crystal  space group  case  theory  remark  result  measured
β-UCdO₄  -  point defect Va_U⁰, 24-atom supercell  PBEsol  doubtful: the moment doesn't fit the electron count, so bands are partly filled on this k-mesh  net magnetic moment of the simulation cell (spin only) 2.486 Bohr magnetons; maximum local spin moment 0.811 Bohr magnetons  -
Cd3HgTe4  Amm2  Ag substituting for Hg, 1 in 4  LDA  -  computed E_gap (HOMO-LUMO) 0.000 eV  -
Sn2TiO4  P42/mbc  Ni substituting for Sn, 1 in 8  HSEsol  -  computed maximum bandgap in the neighbourhood of the Fermi energy 1.737 eV; computed E_gap (HOMO-LUMO) 1.737 eV; net magnetic moment of the simulation cell (spin only) 2 Bohr magnetons; maximum local spin moment 1.694 Bohr magnetons  Sn2TiO4 (P42/mbc): optical gap 1.5 eV (roughly, the onset of the photovoltage, at an unstated temperature, by surface photovoltage spectroscopy, on a powder)
Ge₂Si₃C₂  R3m  point defect As_Ge (site 1 of 4), 1-in-12 replacement  PBEsol  doubtful: it relaxed to a cell whose proportions differ from the given one's by over 8%  density of electronic states g(E) within roughly 0.4 eV on either side of the Fermi level 0.183 states/eV per atom  -
cobalt monoboride (CoB)  Pnma  -  PBEsol  -  lattice parameter along the a axis 5.078 Å; cell parameter along the b axis 3.049 Å; c-axis length 3.884 Å; theoretical density 7.702 g/cc; mean nearest-neighbour distance 1.953 Å; average distance d_avg from Co to the 7 nearest atoms 2.090 Å  a = 5.25, b = 3.042, c = 3.956 Å (powder X-ray diffraction, on the paper's own axes), density 7.25 g/cm³ (orthorhombic)
HfFeNiSi₂ (hafnium iron nickel silicide)  I4̄m2  -  PBEsol  -  elastic modulus C33 338.2 GPa; elastic modulus C44 112.2 GPa; ν (Hill average) 0.275; polycrystalline longitudinal elastic wave velocity v_l 6.205 km s⁻¹; polycrystalline shear wave velocity 3.457 km s⁻¹; θ_D^el 485.4 K  -
Ba2Ca2SbBiS  I4mm  (100) surface, 13.0 Å film  r²SCAN  -  E_vac − E_F 2.76 eV  -
Fe₃SnGe (iron tin germanide)  -  thin film exposing the (101̄1) face, around 8 Å in thickness, indices relative to the ordered structure's axes  HSE06  -  density of electronic states g(E) within roughly 0.2 eV on either side of the Fermi level 0.299 states/eV per atom; spin polarization P close to the Fermi level 2.22 %; maximum local spin moment 3.060 Bohr magnetons  -
InGa7Sb8  Pmm2  neutral Sb vacancy (site 2 of 6), 32-atom cell  PBEsol  -  computed E_gap (HOMO-LUMO) 0.000 eV  -
Y₃AuAl₃Si₂ (yttrium gold aluminum silicide)  P6̄2m  -  PBEsol  -  density of electronic states g(E) within roughly 0.2 eV on either side of the Fermi level 0.507 states/eV per atom; Hill shear modulus 53.87 GPa; Hill Young's modulus E_H 136.1 GPa; elastic modulus C11 142.3 GPa; elastic modulus C12 72.67 GPa; elastic modulus C13 63.59 GPa  -
Sr₂CaAu intermetallic  Pnma  (100) surface, 11.9 Å thick film  PBEsol  -  E_vac − E_F 2.68 eV  -
W₄Mo₃ intermetallic  C2/m  -  HSE06  -  density of electronic states g(E) within roughly 0.2 eV on either side of the Fermi level 0.361 states/eV per atom  -
MnFe3Ni2  P4mm  (110) surface, 8.0 Å film  HSE06  -  total magnetic moment per atom 2.47 μB per atom  -
CaYIr intermetallic  F4̄3m  (110) surface, 21.4 Å thick film  r2SCAN+D3(BJ)-ATM+SOC  doubtful: it includes the strain energy of another functional's geometry  E_surf 1.13 J/m2  -
CsRbPdSe2  Imm2  (100) surface, 11.5 Å film  HISS  doubtful: it includes the strain energy of another functional's geometry  E_surf 0.62 J/m2  -
Nb₅In₂ intermetallic  C2/m  (100) surface, 14.9 Å thick film  optB88-vdW  -  E_vac − E_F 4.05 eV  -
Ba₂Zr₃O₈ (barium zirconium oxide)  C2/m  -  MACE-MPA-0 (machine-learned potential)  -  volume 17.2 Å3/atom  -
Nb₂Pt₉Al intermetallic  P4/mmm  point defect Va_Pt⁰ (site 1 of 4), 24-atom supercell  r2SCAN+SOC  -  density of electronic states g(E) within roughly 0.4 eV on either side of the Fermi level 0.612 states/eV per atom  -
Sc2As  P4/nmm  -  HSE06  -  computed energy band gap 0.00 eV  -
YSc3In3N7  Cm  neutral In vacancy (site 1 of 3), 42-atom cell, from the pure elements  HSE06  doubtful: it includes the strain energy of another functional's geometry  E_f 6.22 eV  -
Ga2Al3PAs4  R3m  (11-20) surface, 8.0 Å film  r²SCAN  -  E_surf 0.81 J/m2  -
SnGeO₄  I4₁md  (110) surface, 9.2 Å thick film  PBEsol  -  computed min. direct gap 1.715 eV  -
lanthanum aluminum germanide (LaAlGe)  P6̄m2  point defect Va_Al⁰, 24 atoms per supercell, pure elements as reference  PBEsol  -  E_f 0.76 eV  -
La₆RhSb₂ (lanthanum rhodium antimonide)  P31m  point defect Bi_Sb, 1-in-6 replacement  OFR2  doubtful: it includes the strain energy of another functional's geometry  ΔE_sub 0.51 eV  -